Computed values

orthorhombic Er2Ba3P4S16 (Pbcn, orthorhombic), structure relaxed at the r²SCAN level by G₀W₀@HSE06 (remark: 4f levels left out) => calculated VBM–CBM gap 4.37 eV
cubic scandium oxide (Ia-3, cubic), structure relaxed at the r²SCAN level by r2SCAN0 => calculated VBM–CBM gap 6.84 eV [lab value: band gap 6.3 eV (bixbyite)]
orthorhombic ZnCs2Ge3Te8 (P212121, orthorhombic) by B3LYP (remark: it relaxed far from the starting structure) => calculated VBM–CBM gap 1.78 eV [lab value: band gap 1.07 eV (orthorhombic)]
chalcopyrite CuGaSe2 (I-42d), on the r2SCAN structure by HSE06 => calculated VBM–CBM gap 1.35 eV [lab value: band gap 1.7 eV (experimental value quoted from Samanta)]
CrSb2 (Pnnm) by revPBE => calculated VBM–CBM gap 0.00 eV [lab value: band gap 0.14 eV (orthorhombic marcasite, electrical resistivity)]
orthorhombic CuSCN (copper(I) thiocyanate) (Pbca, orthorhombic) by PBEsol => calculated VBM–CBM gap 2.25 eV [lab value: CuSCN (β, R3m): optical gap 3.6 eV (p-type, absorption edge at 345 nm, diffuse reflectance)]
rhombohedral Zn2GeO4 (zinc germanate) (R-3, rhombohedral) by revTPSS => calculated VBM–CBM gap 2.07 eV [lab value: band gap 4.68 eV]
wolframite-type manganese tungstate by r2SCAN0 => calculated VBM–CBM gap 4.64 eV